Calculated properties

Task: estimate the PBEsol result for Zr_Hf in orthorhombic Hf2TaNbGe2 (Immm, orthorhombic) (1/10 substitution).
Answer: ΔE_sub -0.25 eV

Task: estimate the vdW-DF-cx result for V_Se⁰ (next to 2 Hg and 2 Zn) in monoclinic HgZn5Se3Te3 (Cm, monoclinic) (36-atom simulation cell).
Answer: calculated largest eigenvalue gap in the neighborhood of the Fermi level 1.328 eV and calculated energy separation between the highest filled and lowest empty states 1.328 eV

Task: estimate the r2SCAN result for a (1 1 0) slab of cubic MgPtIn (F-43m, cubic) (6.7 Å thick film).
Answer: surface formation energy 1.00 J/m²

Task: estimate the r2SCAN result for the (10-10) surface of Ca2RuGa3 (P63/mmc) (4.7 Å film).
Answer: WF 2.57 eV

Task: estimate the rMS-RPBEl result for orthorhombic Np2O2IBr (Imma, orthorhombic) (remark: doubtful).
Answer: N(E) within ~0.4 eV of EF 1.617 states/eV per atom and DOS spin polarization near EF 100 %

Task: estimate the PET-MAD-S 1.6 (machine-learned potential) result for tetragonal Tl2ZnF4 (I4/mmm, tetragonal).
Answer: elastic modulus C11 75.73 GPa, elastic modulus C12 30.80 GPa, elastic modulus C13 28.98 GPa, elastic modulus C33 62.53 GPa and elastic modulus C44 -0.57 GPa

Task: estimate the r2SCAN result for a (0 1 0) slab of orthorhombic NbW4Mo2 (Fmm2, orthorhombic) (8.9 Å thick film).
Answer: surface formation energy 3.22 J/m²

Task: estimate the HSE06+D3(BJ) result for hexagonal gallium(II) telluride.
Answer: N(E) within ~0.4 eV of EF 0.006 states/eV per atom

Task: estimate the HSE06 result for triclinic bismuth niobate.
Answer: calculated largest eigenvalue gap in the neighborhood of the Fermi level 3.958 eV and calculated energy separation between the highest filled and lowest empty states 3.958 eV
Experimentally, it has an optical gap of 3.36 eV (at an unstated temperature, by diffuse reflectance, on a polycrystal).

Task: estimate the r2SCAN+rVV10+SOC result for tetragonal CsAuC2 (P4/mmm, tetragonal).
Answer: V/N 28.6 Å³ per atom

Q: What does r2SCAN give for the (10-10) surface of CsVI3 (P63/mmc) (13.8 Å film) (remark: not the ground state)?
A: The ionization potential is 3.91 eV.

Task: estimate the MS-B86bl result for a neutral vanadium-on-Zr antisite in cubic HfZrV4 (F-43m, cubic) (24-atom simulation cell).
Answer: N(E) within ~0.4 eV of EF 1.883 states/eV per atom

Q: What does HSE06@PBE give for trigonal W3MoS3Se5 (P3m1, trigonal)?
A: The calculated largest eigenvalue gap in the neighborhood of the Fermi level is 0.903 eV and the calculated energy separation between the highest filled and lowest empty states is 0.903 eV.

Task: estimate the r2SCAN result for Va_V⁰ in a sheet of HfVS2Se2 (36-atom supercell, referenced to the pure elements) (remark: doubtful: it includes the strain energy of another functional's geometry).
Answer: defect formation enthalpy ΔHf 5.03 eV

Task: estimate the optB88-vdW result for a (1 0 0) slab of tetragonal YPd2Zn4 (P4_2/mnm, tetragonal) (3.7 Å thick film) (remark: doubtful: it includes the strain energy of another functional's geometry).
Answer: surface formation energy 1.33 J/m²

Task: estimate the rev-vdW-DF2 result for antiferroelectric NaCN (Pmmn).
Answer: calculated band gap 5.09 eV

Q: What does r2SCAN give for the (010) surface of Al4GaP3As2 (Cm) (5.9 Å film)?
A: The surface formation energy is 0.99 J/m².

Task: estimate the MACE-MPA-0 (machine-learned potential) result for a (1 0 0) slab of monoclinic Ti2NiAs (P2_1/m, monoclinic) (9.3 Å thick film).
Answer: surface formation energy 1.61 J/m²

Q: What does MACE-MPA-0 (machine-learned potential) give for the (100) surface of TaRuCo2 (I4/mmm) (7.4 Å film)?
A: The surface formation energy is 2.51 J/m².

Task: estimate the r2SCAN+SOC result for a (0 0 1) slab of tetragonal Zr4NbC4 (I4/m, tetragonal) (4.7 Å thick film).
Answer: calculated band gap 0.00 eV

Q: What does r2SCAN+rVV10 give for V_C⁰ (site 4 of 4) in monoclinic Hf5Ta2C7 (C2/m, monoclinic) (42-atom simulation cell)?
A: The N(E) within ~0.4 eV of EF is 0.212 states/eV per atom.

Q: What does r2SCAN give for a (11-20) slab of rhombohedral Sr2AsCl (R-3m, rhombohedral) (4.5 Å thick film)?
A: The calculated minimum direct band gap is 1.548 eV.

Task: estimate the HSE06 result for a (1 1 0) slab of tetragonal TaAu2Cu (P4mm, tetragonal) (6.1 Å thick film).
Answer: calculated band gap 0.00 eV

Task: estimate the optPBE-vdW result for V_Y⁰ in cubic YMnCo4 (F-43m, cubic) (24-atom simulation cell).
Answer: N(E) within ~0.4 eV of EF 1.127 states/eV per atom, DOS spin polarization near EF -58.00 % and maximum site-projected spin moment 3.674 μB

Q: What does r2SCAN give for rhombohedral CsTmS2 (R-3m, rhombohedral)?
A: The magnetic moment is 0.50 μ_B/atom.

Task: estimate the HLE16 result for a (1 1 0) slab of orthorhombic MgZn2Te3 (C222_1, orthorhombic) (11.8 Å thick film).
Answer: electron affinity χ 4.38 eV

Q: What does HSE06 give for a (0 1 0) slab of orthorhombic Mg2YAu (Cmcm, orthorhombic) (15.2 Å thick film)?
A: The N(E) within ~0.2 eV of EF is 0.470 states/eV per atom.

Task: estimate the LDA result for Sn_P in tetragonal Cd2GeSiP4 (I-4, tetragonal) (1/20 substitution) (remark: doubtful: it includes the strain energy of another functional's geometry).
Answer: ΔE_sub 1.70 eV

Q: What does r2SCAN give for a (1 0 0) slab of tetragonal AgInGeO4 (I-4, tetragonal) (8.1 Å thick film)?
A: The electron affinity χ is 5.96 eV.

Task: estimate the r2SCAN result for a (1 0 0) slab of tetragonal Pt5Cu4 (I4/mmm, tetragonal) (12.1 Å thick film).
Answer: calculated band gap 0.00 eV

Q: What does r2SCAN+SOC give for V_Ga⁰ (5-fold site) in orthorhombic La2Pt4Ga3Si (C222, orthorhombic) (30-atom simulation cell)?
A: The N(E) within ~0.4 eV of EF is 0.486 states/eV per atom.

Task: estimate the EAM (force field) result for a (10-10) slab of hexagonal Au3Cu (P6_3/mmc, hexagonal) (9.7 Å thick film).
Answer: surface formation energy 1.33 J/m²